Simulation summary

Crystal & Symmetry & experiment & Theory & Remark & Formation energy [eV atom⁻¹] \\
\hline
tetragonal La-Ag-Al compound La2AgAl7 & #99 & - & DFT-LDA & - & -0.41 \\
Mg2TeS & Pm & - & r²SCAN+D3(BJ) & doubtful: it includes the strain energy of another functional's geometry & -1.33 \\
triclinic Nb4N4S3O & #1 & - & DFT-LDA & - & -1.25 \\
rhombohedral Sr-Ni-Cu-Zn compound SrNiCuZn & #160 & - & HSE06 hybrid DFT & - & -0.15 \\
tetragonal Mg2KGaS4 (magnesium potassium gallium sulfide) & #121 & - & DFT (PBEsol) & - & -1.18 \\
monoclinic Ta-W compound TaW3 & #10 & - & DFT (PBEsol) & - & -0.08 \\
Cs2ZnGeTe4 & I-42m & - & DFT (PBEsol) & - & -0.57 \\
tetragonal Tl3H2F & #139 & - & SevenNet-0 (machine-learned potential) & - & -0.24 \\
Sc5Co4Ni & P4/mmm & - & r²SCAN+rVV10 & - & -0.36 \\
Ta4CuIrAl4 & Amm2 & - & DFT (PBEsol) & - & -0.31 \\
rhombohedral BaZrO3 (barium zirconate) & #148 & BaZrO3 (cubic perovskite, Pm-3m): formation enthalpy -1779 kJ/mol, or -3.688 eV/atom (powder, 298.15 K, bomb calorimetry) & MACE-MPA-0 (machine-learned potential) & - & -3.29 \\
trigonal Hf2Ta3N4 (hafnium tantalum nitride) & #164 & - & HSE06 hybrid DFT & doubtful: it includes the strain energy of another functional's geometry & -1.29 \\